Calculated properties

Crystal & Symmetry & Case & Method & Remark & Work function Φ [eV] & measured \\
\hline
Ru2Pt & Immm & (001) slab, 4.1-Å-thick slab & r²SCAN+D3(BJ)-ATM & - & 4.18 & - \\
hexagonal graphite (C) & - & 2D slab, thickness of 2 layers & vdW-DF-cx & doubtful & 4.58 & C (graphene, P63/mmc): work function = 4.6 eV (monolayer) \\